When tetragonal PbBaO₃ is calculated with SevenNet-l3i5+D3(BJ) (machine-learned potential), the V/N is 16 Å³ per atom. As measured, PbBaO3 (C2/m) has a volume of 15.47 Å³/atom (diffraction).
We ran DFT-PBEsol on a slab cut parallel to the (001) plane of MgS (about 10 Å thick) and found that its conduction band minimum below the vacuum level is 2.7 eV.
When a (112̄0)-oriented surface of GaIn₂SbAs₂ [P3m1, No. 156] (8.8 Å film) is calculated with DFT (LDA) (remark: doubtful: it includes the strain energy of another functional's geometry), the surface energy per unit area is 0.6 J/m².
When a 2D slab of SnTa₂Se₆ [C2/m, No. 12] (2 layers) is calculated with PBE+D3(BJ), the average DOS within approximately ±0.2 eV of the Fermi level is 0.320 states/eV per atom.
We ran DFT (LDA) on Na substituting for Rb in rock-salt RbH [Fm-3m] (1 in 27) (remark: doubtful: it includes the strain energy of another functional's geometry) and found that its substitutional energy is 0.5 eV.
When the (010) surface of TaVO5 [P21/m] (3.7 Å film) is calculated with HSEsol, the computed E_g^dir is 3.445 eV.
When a (110)-oriented surface of BN [F4̄3m, No. 216] (8.9 Å film) is calculated with DFT-PBEsol, the conduction band minimum below the vacuum level is 4.5 eV. Measurements on BN (cubic, F-43m) find an electron affinity of -0.3 eV.
We ran PET-OMAD-S (machine-learned potential) on a (010)-oriented surface of ordered PtGe₀.₅Si₀.₅ [P2₁/m, No. 11] (7.3 Å film) and found that its surface energy per unit area is 1.5 J/m².
We ran DFT-PBEsol on the (100) surface of HfTiO4 [C2/m] (5.0 Å film) and found that its ionization potential (IP) is 6.0 eV.
We ran EAM (force field) on a (110)-oriented surface of Ni₅Pt [Pmmm, No. 47] (4.2 Å film) and found that its surface energy per unit area is 2.1 J/m².
We ran DFT-PBE on a slab cut parallel to the (100) plane of ScYN₂ (about 8 Å thick ({110} on the underlying cubic axes), with Ga for the outermost Y) and found that its ionization potential (IP) is 4.6 eV.
When a neutral Zr-on-Hf antisite in HfZr3CN3 [R3m] (32-atom cell) is calculated with DFT-PBEsol, the average DOS within approximately ±0.4 eV of the Fermi level is 0.289 states/eV per atom.
When Al₂GaAs₃ [P3m1, No. 156] is calculated with PET-OMat-S (machine-learned potential), the V/N is 24 Å³ per atom.
When the (0001) surface of hcp Co [P63/mmc] (7.9 Å film) is calculated with DFT-PBEsol, the surface energy per unit area is 2.5 J/m². When Co (β (HCP), P63/mmc) is measured, the mean surface energy is 2.1 J/m².
When Au₂P₃ [C2/m, No. 12] is calculated with DFT (r2SCAN), the computed gap between the highest occupied and lowest unoccupied levels is 0.000 eV.
We ran DFT-PBE on K2NiF4-type RuSr₂O₄ and found that its lattice parameter a is 3.881 Å, its c-axis lattice parameter is 12.88 Å, its density is 5.824 g/cm3, its mean nearest-neighbour (NN) spacing is 2.129 Å and its average distance from Ru to its 6 nearest neighbors is 1.992 Å. In experiments on it, a = 3.87, c = 12.74 Å (K2NiF4 type) and the density is 5.911 g/cm³ (K2NiF4 type).
We ran EAM (force field) on a (010)-oriented surface of ordered W₀.₂Mo₀.₈ [Fmmm, No. 69] (8.8 Å film) and found that its surface energy per unit area is 2.2 J/m².
When a V_N⁰ center (site 2 of 6) in ordered Zr₀.₅Ti₀.₅N [Amm2, No. 38] (24-atom cell, from the pure elements) is calculated with SevenNet-l3i5 (machine-learned potential), the E_f is 2.9 eV.
We ran DFT-PBEsol on a (112̄0)-oriented surface of MoTaCN [P6̄m2, No. 187] (7.3 Å film) and found that its workfunction is 4.0 eV.
We ran DFT (LDA) on a V_Si⁰ center in GeSi₂O₆ [C2, No. 5] (36-atom cell) and found that its computed largest energy gap near the Fermi level is 2.635 eV and its computed gap between the highest occupied and lowest unoccupied levels is 0.133 eV.
We ran DFT-PBEsol on a (110) film of TaC (about 8 Å thick, with Ti for the outermost Ta) and found that its workfunction is 3.8 eV.
We ran DFT-PBEsol on Ni₃FeB₂ [Fmm2, No. 42] (remark: not the ground state) and found that its E_f is -0.3 eV/atom.
When TaNbCN [Cm] is calculated with MACE-MPA-0 (machine-learned potential), the min. optical phonon freq. at Γ (imag. as negative) is 152.2 cm^-1.
We ran DFT (LDA) on a neutral Y interstitial in BiYO2Te [I4mm] (25-atom cell) and found that its greatest distance moved by any host atom is 2.102 Å.